DFT results

## titanium sulfide TiS2 [R-3m]
r2SCAN+rVV10 results
ΔHf: -1.49 eV atom⁻¹
measured: TiS2 (A (low-temperature solid), P-3m1): formation enthalpy = -407.1 kJ/mol (298 K)

## Li2Ca2MgSiN4 [C2/m]
r²SCAN results
total magnetic moment per atom: 0.00 Bohr magnetons per atom

## Al4CO4 [Cc]
r²SCAN results
ΔHf: -2.49 eV atom⁻¹
measured: Al4CO4 (Cmc21): formation enthalpy = -2303 kJ/mol (powder, 298.15 K, vapour pressure measurements)

## yttrium zirconium nitride Y8ZrN11 [P4mm]
r²SCAN results
shear modulus: 61 GPa
elastic modulus: 161 GPa